r²SCAN run on CaAl2SiO6 [C2] finished: refractive index with the optical electric field at polar angle 67° from the z-axis and azimuthal angle 180° from the x-axis = 1.712, n (E ∥ b) = 1.722, refractive index with the optical electric field at polar angle 23° from the z-axis and azimuthal angle 0° from the x-axis = 1.746 [experimental value: CaAl2SiO6 (clinopyroxene, C2/c): refractive index 1.71 (at 589 nm, least principal value)]
r²SCAN run on RhPS [Pca21] finished: n_a = 3.902, n (E ∥ b) = 3.887, n (E ∥ c) = 3.904
r2SCAN and r2SCAN+rVV10 run on TeOF2 [P21] finished: refractive index with the optical electric field at polar angle 21° from the z-axis and azimuthal angle 180° from the x-axis = 1.776, refractive index with the optical electric field at polar angle 69° from the z-axis and azimuthal angle 0° from the x-axis = 1.806, n (E ∥ b) = 1.821
r²SCAN run on orthorhombic ZrMo2O8 finished: n_a = 1.893, n (E ∥ b) = 1.829, n (E ∥ c) = 1.861
r²SCAN run on Al4SiC4 [P63mc] finished: ordinary refractive index = 2.610, n (E ∥ c) = 2.788
r²SCAN run on CdS [P6_3mc, no. 186] finished: ordinary refractive index = 2.335, n (E ∥ c) = 2.338 [experimental value: CdS (greenockite, P63mc): refractive index 2.506 (at 589 nm, in the basal plane); CdS (hexagonal, P63mc): refractive index 2.352 (single crystal, at 1000 nm, along c, 298 K)]
r2SCAN and r2SCAN+rVV10 run on FeTa2S6 [Cm, no. 8] finished: n (E ∥ z) = 2.497, n (E ∥ b) = 3.806, n_a = 3.810
r²SCAN run on BaB2S4 [Cc, no. 9] finished: refractive index with the optical electric field at polar angle 55° from the z-axis and azimuthal angle 0° from the x-axis = 2.043, n (E ∥ b) = 2.143, refractive index with the optical electric field at polar angle 35° from the z-axis and azimuthal angle 180° from the x-axis = 2.199
r²SCAN run on wurtsalt ZnZrN2 finished: ordinary refractive index = 2.911, n (E ∥ c) = 2.623
r²SCAN run on Cu3NbSe3S [R3m, no. 160] finished: ordinary refractive index = 2.608, n (E ∥ c) = 2.581
r²SCAN run on rhombohedral CsGeCl3 [R3m] finished: ordinary refractive index = 1.996, n (E ∥ c) = 1.947
r2SCAN and r2SCAN+rVV10 run on Te2SO7 [Pmn21] finished: n_a = 1.970, n (E ∥ b) = 1.943, n (E ∥ c) = 1.966
r²SCAN run on Ag2GaBS4 [I-4] finished: ordinary refractive index = 2.609, n (E ∥ c) = 2.526
r²SCAN run on LaGeSbO6 [P312, no. 149] finished: ordinary refractive index = 1.939, n (E ∥ c) = 1.882
r2SCAN and r2SCAN+rVV10 run on BiAuSeS [R3m, no. 160] finished: ordinary refractive index = 3.051, n (E ∥ c) = 3.150
r²SCAN run on ordered CdSe0.25S0.75 [R3m, no. 160] finished: ordinary refractive index = 2.403, n (E ∥ c) = 2.394 [experimental value: CdSe0.25S0.75 (alloy, P63mc): refractive index 2.32 (film, transmission)]
r2SCAN and r2SCAN+rVV10 run on GaAlSe3 [Cmc2_1, no. 36] finished: n_a = 2.672, n (E ∥ b) = 2.347, n (E ∥ c) = 2.785
r²SCAN run on (H3O)In(HPO3)2 [P6_3mc, no. 186] finished: ordinary refractive index = 1.639, n (E ∥ c) = 1.540
r²SCAN run on Ag3SiF7 [Cm, no. 8] finished: refractive index with the optical electric field at polar angle 71° from the z-axis and azimuthal angle 0° from the x-axis = 1.634, n (E ∥ b) = 1.688, refractive index with the optical electric field at polar angle 19° from the z-axis and azimuthal angle 180° from the x-axis = 1.726
r2SCAN and r2SCAN+rVV10 run on ordered Mg0.2Cd0.8S [I-4, no. 82] finished: ordinary refractive index = 2.244, n (E ∥ c) = 2.244
r²SCAN run on NaSiBO4 [P63] finished: ordinary refractive index = 1.594, n (E ∥ c) = 1.588 [experimental value: NaSiBO4 (isometric): refractive index 1.572 (at 589 nm)]
r2SCAN and r2SCAN+rVV10 run on SrCaMgAs2 [Cmc2_1, no. 36] finished: n_a = 2.786, n (E ∥ b) = 2.771, n (E ∥ c) = 2.782
r²SCAN run on Ca3ZnO4 [Pmn2_1, no. 31] finished: n_a = 1.835, n (E ∥ b) = 1.824, n (E ∥ c) = 1.845
r²SCAN run on CaAu2GeS4 [I222, no. 23] finished: n_a = 2.657, n (E ∥ b) = 2.413, n (E ∥ c) = 2.432